When Ba2 O6 Sn1 Ta1 in P4/mmm, #123 is calculated with LAK, the DOS near E_F (about ±0.2 eV) is 0.098 states/eV per atom.
When L12 Pt₃Fe in Pm-3m, #221 is calculated with MS2 (remark: not the ground state), the DOS near E_F (about ±0.2 eV) is 0.907 states/eV per atom, the average electron speed at the Fermi level is 3.896 10⁵ m/s, the electron spin polarization in an energy window around E_F is -23.53 % and the maximum site-projected spin moment is 3.421 Bohr magnetons. Experimentally, it has an ordered moment of 3.3 μB (for Fe, neutron diffraction).